DFT results

With PBE, we obtain for ordered NiSi$_{0.75}$Ge$_{0.25}$ (#6) (under biaxial strain of -0.75% in the (001) plane) a volume per atom of 12.5 Å³/atom. Calculations on Li4CoCuIn2 (R3m) with PBEsol yield a formation energy from the elements of -0.11 eV per atom. With PET-OMat-S (machine-learned potential), we obtain for BiGaS$_3$ (#11) a volume per atom of 27.4 Å³/atom. Calculations on SnHfSi$_2$O$_8$ (#156) with PBEsol yield a formation energy from the elements of -2.40 eV per atom. Calculations on CsCl-type AgY with optB88-vdW yield an average DOS within approximately ±0.2 eV of the Fermi level of 0.670 states/eV per atom and an average Fermi velocity of 5.338 10⁵ m/s. With PBEsol, we obtain for ordered Ta$_{0.5}$Nb$_{0.5}$C (#51) (lattice parameters set to TaNbN$_2$ values) a bulk modulus B of 392 GPa. Calculations on rutile TiO$_2$ (#136) (under biaxial strain of -1% in the (001) plane) with GW (G0W0 from PBE) yield a calculated min. direct gap of 3.261 eV. In experiments on unstrained TiO2 (rutile, P42/mnm), the smallest direct gap is 3.2 eV. Calculations on B2 PdMn with r²SCAN (remark: not the ground state; doubtful) yield an average Fermi velocity of 5.436 10⁵ m/s. Calculations on 39R-SiC with Tersoff (force field) yield a volume per atom of 10.1 Å³/atom. Measurements on SiC (P3m1) find a volume of 10.35 Å³/atom (diffraction). Calculations on beta-Hg2MoO4 (P21/c) (+0.8% uniaxial strain along [001]) with rev-vdW-DF2 yield a directionally averaged hole effective mass (harmonic mean) of 0.815 m_e. With r2SCAN+D3(BJ), we obtain for Ca$_2$P (#166) (under biaxial strain of -1% in the (0001) plane) an average DOS within approximately ±0.2 eV of the Fermi level of 0.483 states/eV per atom, an average Fermi velocity of 3.640 10⁵ m/s, an energy difference ΔE with respect to the unstrained lattice of 1.768 meV/atom and a mean in-plane stress σ$_∥$ (positive = tensile) of -0.798 GPa. Calculations on OsRuAs4 (P2/m) with GLLB-SC (remark: doubtful) yield an electron band mass of 0.32 m_e.